Simulation summary

According to rev-vdW-DF2, an atomically thin sheet of monoclinic Sn2SSe3 (No. 11) (3 ML) (remark: doubtful) has an ionisation energy of 6.25 eV. At the HSEsol level, an atomically thin sheet of GeSb2Se2Te2 (remark: doubtful) shows an ionisation energy of 6.28 eV. At the r2SCAN+rVV10 level, a sheet of 3R-WS2 (R3m) (1 layer) shows an ionisation energy of 5.91 eV. Experiment gives WS2 (R3m) an ionisation energy of 5.74 eV (film, 1 layer). According to HSE06@PBE, a sheet of SnSSe (C2/m) (2 layers) has an ionisation energy of 6.63 eV. At the SCAN level, the (110) surface of zinc-blende AlP (F-43m) (5.8 Å film) shows an ionisation energy of 5.80 eV. At the DFT (PBEsol) level, the (100) surface of Si2CGe (Pmn21) (6.7 Å film) shows an ionisation energy of 4.98 eV. According to DFT (PBE), the (100) surface of HfWO4 (P21) (14.9 Å film) has an ionisation energy of 4.42 eV. According to DFT (PBEsol), the (100) surface of YTaO4 (I-4m2) (8.0 Å film) has an ionisation energy of 6.61 eV. According to DFT (PBEsol), orthorhombic Mg3Se2S (010) (No. 36) (7.2-Å-thick slab) has an ionisation energy of 6.35 eV. At the DFT (LDA) level, an atomically thin sheet of rhombohedral GeBi2Te4 (No. 166) (2 ML) shows an ionisation energy of 5.05 eV. At the HSE06@PBE level, the (100) surface of HfO2 (P42/nmc) (14.1 Å film) shows an ionisation energy of 6.84 eV. At the hybrid DFT (HSE06) level, a sheet of r-BN (R3m) (1 layer) shows an ionisation energy of 6.62 eV. At the DFT (PBE) level, wurtzite BP (10-10) (11.0-Å-thick slab) shows an ionisation energy of 5.11 eV. According to RPBE, the (11-20) face of rhombohedral barium zirconium oxide (BaZrO2) (No. 160) (5.6-Å-thick slab) has an ionisation energy of 1.99 eV. According to DFT (r2SCAN), a sheet of MgFeClI3 (remark: doubtful) has an ionisation energy of 5.52 eV. According to DFT (LDA), an atomically thin sheet of 2H-SnS2 (No. 164) (3 ML) has an ionisation energy of 6.84 eV. In the lab, SnS2 (P-3m1) shows an ionisation energy of 6.44 eV (single crystal, 300 K, slight surface contamination, possible band bending, XPS). According to BLYP, the (001) face of monoclinic yttrium niobium oxide (YNbO4) (No. 13) (10.5-Å-thick slab) has an ionisation energy of 7.06 eV. According to PW91, rhombohedral SiSn (11-20) (No. 166) (H-terminated 6.4 Å slab) has an ionisation energy of 4.75 eV. At the DFT (LDA) level, trigonal In2CS (11-20) (No. 156) (5.7-Å-thick slab) shows an ionisation energy of 5.07 eV. According to DFT (PBEsol), the (001) face of orthorhombic magnesium hafnium oxide (MgHf2O5) (No. 63) (15.5-Å-thick slab) has an ionisation energy of 5.44 eV. According to DFT (LDA), tetragonal Ge5Si (100) (No. 119) (H-terminated 4.0 Å slab) has an ionisation energy of 5.03 eV. According to PBE+D3(BJ), rhombohedral Al4P3As (11-20) (No. 160) (9.8-Å-thick slab) has an ionisation energy of 5.56 eV. At the DFT (PBE) level, an atomically thin sheet of Sb4S3SeTe2 (remark: doubtful) shows an ionisation energy of 5.13 eV. At the DFT (r2SCAN) level, rhombohedral LiSbO3 (11-20) (No. 148) (7.8-Å-thick slab) shows an ionisation energy of 7.61 eV. At the DFT (PBEsol) level, the (110) surface of zinc-blende ZnS (F-43m) (11.4 Å film) shows an ionisation energy of 6.03 eV. As measured, it has an ionisation energy of 7.5 eV ((110) face, photoemission). According to PBE+D3(BJ), monoclinic GaAlB2N4 (010) (No. 8) (7.1-Å-thick slab) has an ionisation energy of 5.30 eV. According to DFT (PBEsol), an atomically thin sheet of lead iodide (PbI2) has an ionisation energy of 6.32 eV. At the DFT (PBE) level, rosiaite-type SrSb2O6 (11-20) (5.4-Å-thick slab) shows an ionisation energy of 6.56 eV. At the DFT (r2SCAN) level, the (100) surface of InAl2Sb3 (I-4m2) (11.1 Å film) shows an ionisation energy of 4.93 eV. According to HSE06@PBE, zinc-blende InP (110) (No. 216) (12.6-Å-thick slab) has an ionisation energy of 5.58 eV. As measured, the (110) surface of InP (F-43m) has an ionisation energy of 5.69 eV ((110) face, photoelectric threshold). At the DFT (LDA) level, the (100) surface of HfZrO4 (Cmmm) (10.3 Å film) shows an ionisation energy of 7.29 eV. At the DFT (PBE) level, the (0001) surface of beta-Ge3N4 (P63/m) (4.6 Å film) shows an ionisation energy of 5.96 eV.